* AgCuGa2 [I-4m2]: r²SCAN atomic volume 15.3 Å³/atom
* MgCdZnSe3 [P1]: GGA-PBEsol lowest q = 0 optical phonon frequency ν_opt (minus sign if imaginary) 41.16 1/cm, mean electronic dielectric constant ε∞ 6.443, mean long-wavelength refractive index 2.538
* GaAlNAs [P2221], biaxially strained by +1% in the (010) plane: AM05 (remark: doubtful: the average over energy may be far from the value at the Fermi level itself, and can even change the other way) electronic density of states near the Fermi level (within about 0.2 eV) 0.171 states/eV per atom
* NbBiO5 [P4/n]: r2SCAN+rVV10 atomic volume 13.4 Å³/atom
* MoCu2Al [P4mm]: HSE (remark: doubtful: it includes the strain energy of another functional's geometry) formation energy from the elements -0.01 eV per atom
* C6N6O3 [P63/m]: rVV10 (remark: without LO-TO splitting) highest Γ-point phonon frequency 2168 1/cm
* Mg4Cd2TeSe5 [P1]: GGA-PBEsol lattice parameter a 7.418 Å, b-axis lattice constant 7.420 Å, c-axis length 7.429 Å, crystallographic density Dx 4.199 g/cm³, average nearest-neighbor distance ⟨dNN⟩ 2.595 Å, shortest Mg nearest-neighbour distance 2.557 Å
* rhombohedral BaTiO3 [R3m], +1.6% biaxial strain in the (11-20) plane: TPSS atomic volume 13.2 Å³/atom [lab value: unstrained BaTiO3 (R3m): volume = 12.84 Å³/atom (diffraction)]
* V2Co [I4/mcm]: PET-OMat-S (machine-learned potential) Hill shear modulus 65.95 GPa, Young's modulus E in the Hill approximation 178.5 GPa, single-crystal elastic constant C11 275.6 GPa, single-crystal elastic constant C12 182.8 GPa, single-crystal elastic constant C13 136.3 GPa, single-crystal elastic constant C33 368.5 GPa
* Mg3PCl3 [Pm-3m]: HSE calculated direct band gap 3.328 eV
* Ti3MoGe2 [P-3m1]: LDA electronic density of states near the Fermi level (within about 0.2 eV) 0.757 states/eV per atom
* bismuthinite (bismuth trisulfide), [001] axis strained uniaxially by -1.6%: r2SCAN+D3(BJ) (remark: without LO-TO splitting) highest Γ-point phonon frequency 306 1/cm
* Cu3Sn2 [C2/m]: WC electronic density of states near the Fermi level (within about 0.2 eV) 0.298 states/eV per atom
* GaAl2N3 [Imm2]: r²SCAN maximum distance from Ga to its first-shell neighbors 1.961 Å
* Ru2Ge3 [P-4c2]: PET-OMat-S (machine-learned potential) atomic volume 15.6 Å³/atom [lab value: volume = 14.76 Å³/atom (diffraction)]
* MoTlOCl4 [C2]: PBEsol+DMFT largest long-lived d-shell local moment in the paramagnetic state 0.897 μ_B, maximum equal-time d-shell moment 1.717 μ_B